1. Li3NbO4 [C2/m]: hybrid DFT (HSE06) calculated direct band gap 3.873 eV
2. CaLiP [P63/mmc]: PET-OMat-S (machine-learned potential) ΔE_f -1.02 eV/atom
3. AgCo3CuAl3 [P4mm]: MACE-MPA-0 (machine-learned potential) (remark: without LO-TO splitting) highest-frequency Γ mode without LO–TO splitting 342 cm^-1
4. PbZn7S7Se [P3m1]: DFT (PBEsol) hole effective mass m_h* harmonically averaged over directions 0.541 m₀, median of the energy distribution of optical transitions 5.333 eV
5. C2H2N2O [Pnma], at 2 GPa: HSE06+D3 (remark: doubtful: two programs disagree under rVV10) unit-cell parameter b 4.887 Å [measured: C2H2N2O (Pnma): a = 8.519, b = 5.427, c = 7.235 Å (single crystal, 293 K, single-crystal X-ray diffraction, on the paper's own axes)]
6. NbTa2W8 [C2/m]: HISS N(E) within ~0.4 eV of E_F 0.342 states/eV per atom
7. Sc3Ni4Zn2 [C2/m], in the Sc3Pd4Zn2 lattice: DFT-LDA N(E) within ~0.2 eV of E_F 0.674 states/eV per atom
8. CaLi [Pm-3m]: DFT (PBEsol) compression modulus 17 GPa
9. ordered Ga0.5Al0.5P0.625As0.375 [Pmm2], 4 GPa: PBE0 strong-absorption onset (α = 10 μm⁻¹) 4.100 eV, power reflection coefficient at 589 nm 23.98 %, refractive index n (λ = 589 nm) 2.919, k (589 nm) 0.000, refractive index n (λ = 193 nm) 2.478, k (193 nm) 3.322
10. SnGeSi7C3 [Cm], -1.5% biaxial strain in the (001) plane: DFT (PBEsol) calculated band-gap energy 0.00 eV
11. SiGe4C3 [I-42m], +3% biaxial strain in the (100) plane: rSCAN atomic volume 14.6 A^3/atom
12. Mg2Sc2O5 [P63/mmc]: DFT (PBEsol) C13 76.33 GPa, C33 236.6 GPa, C44 50.90 GPa, Poisson's ratio (Voigt–Reuss–Hill average) 0.332, polycrystalline longitudinal sound velocity 8.157 km/s, transverse acoustic velocity v_T in polycrystalline form 4.091 km/s